Lattice constant c: theory against experiment

ZnSnF6 (R-3)
- calculated, DFT-HSE06: 13.86 Å
- calculated, DFT-r2SCAN: 13.94 Å
- calculated, DFT-PBEsol: 13.88 Å
- expt.: 13.801 Å (powder)

Hf2In5 (P4/mbm)
- calculated, DFT-r2SCAN: 3.054 Å
- expt.: 3.057 Å (single crystal, single-crystal X-ray diffraction)

CuAlBr4 (P-42c)
- calculated, DFT-r2SCAN: 10.55 Å
- expt.: 10.605 Å (single crystal, single-crystal X-ray diffraction)

SrNiF6 (R-3m)
- calculated, DFT-r2SCAN: 6.625 Å
- calculated, DFT-HSE06: 6.66 Å
- expt.: 6.656 Å (diffraction)

BaPd2As2 (P4/mmm)
- calculated, DFT-r2SCAN: 5.817 Å
- calculated, DFT-PBE: 5.778 Å
- calculated, DFT-PBEsol: 5.609 Å
- expt.: 5.754 Å (CeMg2Si2-type, primitive tetragonal, powder XRD)
- expt.: 5.758 Å (CeMg2Si2 type)

Na3As (P63/mmc)
- calculated, DFT-PBEsol: 8.98 Å
- calculated, DFT-PBE: 9.057 Å
- expt.: 9 Å (AsNa3 type (hP8))
- expt.: 8.98 Å (Na3As type)
- expt.: 8.982 Å (Na3As type)

Hf2CS MAX phase (P63/mmc)
- calculated, DFT-PBEsol: 11.97 Å
- calculated, DFT-r2SCAN: 12 Å
- expt.: 12.014 Å (powder, 303 K, X-ray diffraction)
- expt.: 11.99 Å (MAX phase)

TbCo2Si2 (I4/mmm)
- calculated, DFT-PBEsol: 9.643 Å
- expt.: 9.766 Å (diffraction)
- expt.: 9.797 Å (ThCr2Si2 type, powder, X-ray diffraction)
- expt.: 9.743 Å (polycrystal, neutron powder diffraction)

Li2SrNb2O7 (I4/mmm)
- calculated, DFT-PBEsol: 17.99 Å
- calculated, DFT-PBE: 18.32 Å
- calculated, DFT-HSE06: 18.16 Å
- expt.: 18.011 Å (diffraction)

NdCu2Ge2 (I4/mmm)
- calculated, DFT-PBEsol: 10.14 Å
- expt.: 10.216 Å (CeAl2Ga2 type)

AgInP2Se6 (P-31c)
- calculated, r2SCAN+D3(BJ): 13.39 Å
- calculated, HSE06+D3: 13.69 Å
- expt.: 13.33 Å (powder, X-ray diffraction)
- expt.: 13.322 Å (295 K, powder X-ray diffraction)

stannite-type CuMn2InSe4
- calculated, DFT-r2SCAN: 11.68 Å
- calculated, DFT-HSE06: 11.78 Å
- expt.: 11.574 Å (powder X-ray diffraction)